Compound	Symmetry	System	Method	Calculated smallest direct gap [eV]	experiment
rhombohedral YSc₃Al₃N₇	R3m	(0001) biaxial strain, ε = +1.2%	PBEsol	1.346	-
ZrO2	P42/mnm	on the lattice of TiO2	HSE06	5.689	unstrained ZrO2 (monoclinic, P21/c): smallest direct gap = 5.3 eV (electron energy loss spectroscopy)
cubic PbHfO₃	Pm3̄m	keeping the PbTiO₃ lattice	PW91	2.470	unstrained PbHfO3 (perovskite, Pbam): band gap = 3.4 eV (optical measurement)
monoclinic YAlTaNbO₈	P2	-	r²SCAN	4.008	-
trigonal TiSiC₂	P3m1	-	PBEsol	1.296	-
trigonal Li₂BiAsSnS₆	P3	-	PBE	1.309	-
trigonal CdPbTe₂	P3m1	-	PBE	0.721	-
PtSSe	-	atomically thin sheet, keeping the SnSSe lattice	HSE06@PBE	1.998	-
tetragonal AgAu₂N	P4/mmm	-	HSE06	1.102	-
tetragonal BaSrHf₂O₆	P4/mmm	+2% biaxial (100) strain at constant perpendicular cell length	PBEsol	3.717	-
melilite-type Sr₂MgGe₂O₇	-	-	HSE06@PBE	5.559	-
rock-salt TlBr	Fm-3m	-	LDA	1.754	TlBr (Pm-3m): smallest direct gap = 3.02 eV
tetragonal ZrGeSi₄N₈	I4̄	-	PBE	2.292	-
GeSb₂Se₂Te₂	-	atomically thin sheet	r²SCAN	0.633	-
InScAl2N4	P-42m	-	HSE06	3.615	-
Sb₂O₂ClBr	-	atomically thin sheet, uniaxial ΔL/L_0 = +4.8% along the in-plane direction orthogonal to a shortest lattice vector	HSE06@PBE	2.753	-